DFT results

tetragonal Li4VO4 in I-4, No. 82 by PBEsol => magnetic moment 0.11 μB/atom
tetragonal Pt6ZnSn in P4/mmm, No. 123 by PBEsol => atomic volume 15.4 Å3/atom
rhombohedral Mg2SiGeO6 in R3, No. 146 by r2SCAN (remark: doubtful) => reciprocal of the direction-averaged inverse hole effective mass 2.606 m0
willemite-II silicon nitride in I-43d, No. 220, -3% uniaxial strain parallel to [001] by PBE => strain energy Es 6.666 meV/atom, uniaxial stress σ (positive in tension) -7.184 GPa
trigonal Sn2HgSeTe2 in P-3m1, No. 164 by PBE => unit-cell parameter a 4.420 Å, unit-cell parameter c 10.56 Å, D_calc 7.176 g cm⁻³, average nearest-neighbor distance ⟨dNN⟩ 3.079 Å, minimum distance from Hg to its nearest neighbors 3.115 Å, d_max from Hg to its first coordination shell 3.115 Å
rock-salt HfC in Fm-3m by PBE => unit-cell parameter a 4.647 Å, D_calc 12.61 g cm⁻³, average nearest-neighbor distance ⟨dNN⟩ 2.324 Å, minimum distance from Hf to its nearest neighbors 2.324 Å, d_max from Hf to its first coordination shell 2.324 Å [experimental value: a = 4.644 Å, density = 12.76 g/cm³ (fcc)]
Chevrel-phase NdMo6S8 by PBEsol => atomic volume 17.7 Å3/atom
rhombohedral InGaP2 in R3m, No. 160 by r2SCAN+D4 => reciprocal of the direction-averaged inverse hole effective mass 0.202 m0
Nb6SiC2N3 in Amm2, +0.8% uniaxial strain along [001] by r2SCAN => d_max from C to its first coordination shell 2.292 Å, avg. transverse strain εT -0.190 %
Mg3Zn5O8 in Cm, -1.5% uniaxial strain along [100] by PBEsol => atomic volume 11.8 Å3/atom
zinc-blende CuCl in F-43m, -1% uniaxial strain along [001] by PBE+D4 => atomic volume 19.4 Å3/atom [experimental value: unstrained CuCl (F-43m): volume = 19.90 Å³/atom (diffraction)]
orthorhombic Sr2SnPbO6 in Pmm2, No. 25 by LDA => atomic volume 14.3 Å3/atom
rhombohedral NaBiZr2O6 in R3, No. 146 by MACE-MPA-0 (machine-learned potential) => heat of formation -2.72 eV per atom
tetragonal FeTi2CSn in P4/mmm, No. 123, constrained to the FeMn2CSn lattice by revPBE => electronic DOS in a window of about ±0.2 eV centered on the Fermi energy 0.902 states/eV per atom, spin polarization around the Fermi energy 2.11 %, largest on-site spin moment 1.127 μB
Mg3Zn3W2N8 in Pm by SevenNet-l3i5 (machine-learned potential) (remark: without LO-TO splitting) => highest phonon wavenumber at q = 0 (without LO–TO splitting) 835 cm^-1
In3AlO6 in Cm by PBEsol => effective mass of electrons 0.19 m0